First-principles data

At the HSEsol level, ordered Cd0.5Hg0.5Se (P4/mmm, no. 123) shows a V/N of 22.4 Å³/atom.
According to DFT (PBEsol), MgTe (R3m) has a V/N of 33.4 Å³/atom. In the lab, MgTe (P63mc) shows a volume of 32.42 Å³/atom (diffraction).
At the PET-OMat-S (machine-learned potential) level, Heusler MnFe2Si ((110) in-plane biaxial strain of -1.6%) shows a V/N of 10.6 Å³/atom. Measurements on unstrained MnFe2Si (Fm-3m) find a volume of 10.92 Å³/atom (diffraction).
According to PET-MAD-S 1.6 (machine-learned potential), ordered BeTe0.5Se0.5 (Cmmm, no. 65) has a V/N of 20.8 Å³/atom.
According to DFT (PBEsol), the Rh-Ir compound Rh5Ir (P4/mmm, no. 123) has a V/N of 13.6 Å³/atom.
At the DFT-LDA level, lanthanum aluminum telluride (La2Al2Te) (R-3m, no. 166) shows a V/N of 27.2 Å³/atom.
At the DFT (r2SCAN) level, strontium bismuth hafnium oxide (SrBi2HfO6) (R3, no. 146) shows a V/N of 15.7 Å³/atom.
At the DFT-LDA level, the Ag-Mg compound AgMg5 (P-62m, no. 189) shows a V/N of 20.1 Å³/atom.
At the hybrid DFT (HSE06) level, Mg2HfZr7Zn2 (I4mm) (+2% uniaxial strain along [001]) shows a V/N of 22.0 Å³/atom.
According to DFT (PBEsol), Hf3CN2 (I4/mmm, no. 139) has a V/N of 11.6 Å³/atom.
According to PET-OMat-S (machine-learned potential), the Ag-Ni-Cu compound Ag2NiCu (P4/mmm, no. 123) has a V/N of 14.4 Å³/atom.
According to DFT (r2SCAN), Mg3BN3 (P4/mmm, no. 123) ((001) in-plane biaxial strain of -1%) has a V/N of 10.4 Å³/atom. Experimentally, unstrained Mg3BN3 (P63/mmc) has a volume of 12.46 Å³/atom (diffraction).
At the CHGNet 0.3.0 (machine-learned potential) level, AlAsO4 (P2/c) shows a V/N of 9.2 Å³/atom. Experimentally, AlAsO4 (P3121) has a volume of 13.61 Å³/atom (173 K, diffraction).
At the DFT (PBEsol) level, PbCl2-type CdF2 shows a V/N of 12.0 Å³/atom. Experimentally, CdF2 (Fm-3m) has a volume of 13.03 Å³/atom (diffraction).
According to MS1, potassium copper chloride (KCuCl2) (I-42d, no. 122) has a V/N of 24.9 Å³/atom.
According to hybrid DFT (HSE06), the Ir-Pt-Cu-Ga compound IrPtCuGa (F-43m, no. 216) has a V/N of 13.6 Å³/atom.